DFT results

CoNiSn4 (R-3m) was studied in HSE06, where its calculated band gap equals 0.00 eV. Within N12-SX, Be3N2 (P63/mmc) is found to have a calculated band gap of 4.66 eV. In the lab, Be3N2 (Ia-3) shows a band gap of 3.8 eV (film, ellipsometry). Sc4RhPd2Ga(10-10) (R-3m) (4.0 Å film) was studied in HSE06, where its calculated band gap equals 0.00 eV. Within HSE06, Y2CuAgSe4 (Pm) is found to have a calculated band gap of 2.32 eV. Within HSE06, alpha-OsP4 is found to have a calculated band gap of 1.31 eV. Measurements on OsP4 (P21/c) find a band gap of 0.4 eV (r, CdP4 type, powder, 300 to 500 K, thermal gap, twice the resistivity activation energy, resistivity vs temperature). Within HSE06, AgSn(110) (I4/m) (7.5 Å film) is found to have a calculated band gap of 0.00 eV. Within HSE06, In5N2P3 (Cm) is found to have a calculated band gap of 0.00 eV. RbLiCl2(100) (Cmcm) (6.1 Å film) was studied in r²SCAN, where its calculated band gap equals 5.24 eV. CsLi2Sb (Pmmn) was studied in r²SCAN-L, where its calculated band gap equals 1.11 eV. MgZrO3 (R-3) was studied in r²SCAN, where its calculated band gap equals 5.10 eV. Within r²SCAN+rVV10, V3Cr5(110) (P4/mmm) (8.1 Å film) is found to have a calculated band gap of 0.00 eV. An atomically thin sheet of gamma-InSe (1 layer) was studied in HSE06@PBE, where its calculated band gap equals 2.30 eV. Measurements on InSe (R3m) find a band gap of 1.48 eV (nanostructure, 5 layers, 300 K, Photoluminescence). Within HSE06, ScFe2SiC (Cmcm) is found to have a calculated band gap of 0.00 eV. Within HSE06, Zn3BPO7 (Cm) is found to have a calculated band gap of 5.28 eV. Within MGGAC, CaPb (P4/mmm) is found to have a calculated band gap of 0.00 eV. Ta4C2SbAs (P-6m2) was studied in HSE12s, where its calculated band gap equals 0.00 eV. GaO(110) (Imm2) (5.8 Å film) was studied in HSE06, where its calculated band gap equals 0.00 eV. TaWO4(100) (Pmn21) (5.5 Å film) was studied in HSE06, where its calculated band gap equals 0.99 eV. Within HSE06, a (100)-cut slab of ScHfIr2 (about 9 Å thick ({110} on the underlying cubic axes), with Pt for the outermost Ir) is found to have a calculated band gap of 0.00 eV. The (100) surface of Cd5S3Te2 (Imm2) (8.6 Å film) was studied in HSE06, where its calculated band gap equals 2.43 eV. Experiment gives CdS0.6Te0.4 (alloy) an optical gap of 1.54 eV (film, direct allowed transition, Tauc plot). Hf4C2AsS (P-6m2) was studied in GGA-PBEsol, where its calculated band gap equals 0.00 eV. Within SCAN, GaAl2As3 (Cm) is found to have a calculated band gap of 1.73 eV. BaCuPS4 (I-4) was studied in GGA-PBEsol, where its calculated band gap equals 1.96 eV. Within HISS+SOC, a (11-20) film of MgIr2Zn6 (about 7 Å thick ({10-10} on the underlying hexagonal axes), with Ag for the outermost Zn) is found to have a calculated band gap of 0.00 eV. Within DD-RSH-CAM, NaMnCl3 (R-3) is found to have a calculated band gap of 7.43 eV. In2Al2BAs5(11-20) (R3m) (4.0 Å film) was studied in HISS, where its calculated band gap equals 2.24 eV. Within mBEEF, CaMnSb2(100) (P4/nmm) (10.7 Å film) (remark: not the ground state) is found to have a calculated band gap of 0.00 eV. NiAlNO(101) (P4/nmm) (15.6 Å film) was studied in r²SCAN, where its calculated band gap equals 0.00 eV. Ga4AlN2As3 (R3m) was studied in HISS, where its calculated band gap equals 0.00 eV. Within LDA, Cu2SbPS6 (Cm) is found to have a calculated band gap of 0.54 eV. BaAlGeF(101) (P4/nmm) (15.5 Å film) was studied in LDA, where its calculated band gap equals 0.00 eV. Ag3Al4 (R-3m) was studied in GGA-PBEsol, where its calculated band gap equals 0.00 eV.